DFT results

* SrZr0.75Sn0.25O3–Ba0.5Ca0.5Zr0.25Hf0.75O3 heterointerface (substrate: Ba0.5Ca0.5Zr0.25Hf0.75O3(001)): a dielectric-dependent hybrid + SOC VBO (SrZr0.75Sn0.25O3 relative to Ba0.5Ca0.5Zr0.25Hf0.75O3) -0.0334 eV, theoretical energy gap of SrZr0.75Sn0.25O3 6.25 eV, theoretical energy gap of Ba0.5Ca0.5Zr0.25Hf0.75O3 5.90 eV
* Ag(111) [Fm-3m]/MnTiO3(0001) [R-3]: r2SCAN+rVV10 with HSE06 band edges (remark: this method failed a lab check: a barrier's change between two metals on one substrate) Schottky barrier to the conduction band 1.56 eV, Schottky barrier to the valence band 1.79 eV
* Hf4N3 in R3m: r2SCAN+rVV10 adhesion energy per unit area on Mg(0001) calculated with r2SCAN+rVV10 3.01 J m-2, wetting ratio Wad/2γ with Mg(0001) (r²SCAN+rVV10) 2.123
* Pd7AuAs2 in I4/mmm: r2SCAN density 11.17 g/cm^3, ΔE vs. competing phases 29 meV atom⁻¹, cohesive energy 4.07 eV/atom, total density of states (TDOS) at EF 0.51 per eV per atom
* Cu3TaTe4(110) [P-43m]/InP(110) [F-43m]: r2SCAN+rVV10 with HSE06 band edges VBO (Cu3TaTe4 relative to InP) 0.622 eV, CBO (Cu3TaTe4 relative to InP) 0.873 eV
* TlErS2(0001) [R-3m]/CuInS2(101) [I-42d]: r2SCAN+rVV10 with HSE06 band edges (remark: 4f levels left out) VBO (TlErS2 relative to CuInS2) 1.34 eV, CBO (TlErS2 relative to CuInS2) 1.96 eV
* Au(111) [Fm-3m]/MgB7(011) [Imma], coincidence cell 3: r2SCAN+rVV10 with HSE06 band edges (remark: this method failed a lab check: a barrier's change between two metals on one substrate) Schottky barrier to the conduction band 1.44 eV, Schottky barrier to the valence band 0.713 eV
* YBO3(100) [Cmcm]/GeTe(100) [Fm-3m]: r2SCAN+rVV10 with HSE06 band edges VBO (YBO3 relative to GeTe) -3.76 eV, CBO (YBO3 relative to GeTe) 3.08 eV
* BaAl2Te4(100) [P4/nbm]/CuGaSe2(103) [I-42d]: r2SCAN+rVV10 work of interfacial separation 0.436 J m-2, shortest distance across the interface 2.58 Å, dipole-induced potential shift at the interface -0.772 eV
* Ta5N6(0001) [P6_3/mcm]/GaSb(111)B [F-43m], coincidence cell 2: r2SCAN+rVV10 (remark: this method failed a lab check: work of separation) work of interfacial separation 1.99 J m-2
* Zn0.625Cd0.375S/Zn0.625Cd0.375Se on Zn0.875Mg0.125Se(110): HSE06 + SOC CBO (Zn0.625Cd0.375Se relative to Zn0.625Cd0.375S) 0.0210 eV, VBO (Zn0.625Cd0.375S relative to Zn0.625Cd0.375Se) -0.684 eV, theoretical energy gap of Zn0.625Cd0.375S 2.49 eV, theoretical energy gap of Zn0.625Cd0.375Se 1.83 eV
* Mg(10-10) [P6_3/mmc]/ZnO(10-10) [P6_3mc]: r2SCAN+rVV10 shortest distance across the interface 1.93 Å, dipole-induced potential shift at the interface -1.09 eV
* Tl3Zr deposited on a-Al2O3: r2SCAN with HSE06 band edges (remark: a learned potential made the glass; doubtful) Schottky barrier to the valence band 4.62 eV
* Ni(111) on top of Y2SiO5(001): r2SCAN+rVV10 vertical distance across the interface 2.00 Å
* GaN(110) [F-43m]/CdZnTe2(100) [P-4m2] [zincblende (110)]: r2SCAN+rVV10 work of interfacial separation 0.957 J m-2, shortest distance across the interface 2.02 Å, dipole-induced potential shift at the interface -0.0364 eV
* tetragonal WSi2: r2SCAN V/N 13.4 Å^3/atom; vs experiment: volume 13.48 Å³/atom (diffraction)
* ZrMo2(110) [Fd-3m]/Sc3InN(110) [Pm-3m]: r2SCAN+rVV10 work of interfacial separation 3.34 J m-2, shortest distance across the interface 2.24 Å, work function difference (ZrMo2 minus Sc3InN) 1.23 eV
* P-31c Ti6O(10-10) on P2/c ZnWO4(010): r2SCAN+rVV10 (remark: this method failed a lab check: work of separation) work of interfacial separation 3.21 J m-2
* β-Al0.25In0.25Ga1.5O3–β-(Al0.125Ga0.875)2O3 heterointerface (substrate: β-Al0.25In0.25Ga1.5O3(−201)): a dielectric-dependent hybrid + SOC CBO (β-(Al0.125Ga0.875)2O3 relative to β-Al0.25In0.25Ga1.5O3) 0.00870 eV, theoretical energy gap of β-Al0.25In0.25Ga1.5O3 4.95 eV, theoretical energy gap of β-(Al0.125Ga0.875)2O3 5.05 eV
* Ni2B in I4/mcm: r2SCAN density 8.32 g/cm^3, ΔE vs. competing phases -20 meV atom⁻¹, cohesive energy 5.45 eV/atom, total density of states (TDOS) at EF 0.57 per eV per atom; vs experiment: density 7.9 g/cm³ (CuAl2 type)
* KNdTe2(0001) [R-3m]/ScTaO4(010) [P2/c]: r2SCAN+rVV10 with HSE06 band edges (remark: 4f levels left out) VBO (KNdTe2 relative to ScTaO4) 5.18 eV, CBO (KNdTe2 relative to ScTaO4) 0.973 eV
* BeSnAsP in Cc: r2SCAN shear modulus 51 GPa, modulus of elasticity 124 GPa
* ZnAl2Se4(100) [I-4]/ZnGa2S4(100) [I-4]: r2SCAN+rVV10 work of interfacial separation 1.54 J m-2, shortest distance across the interface 2.26 Å, dipole-induced potential shift at the interface -0.0920 eV
* Au(111) [Fm-3m]/Ba2CaWO6(101) [I4/m], coincidence cell 3: r2SCAN+rVV10 (remark: this method failed a lab check: work of separation) work of interfacial separation 0.607 J m-2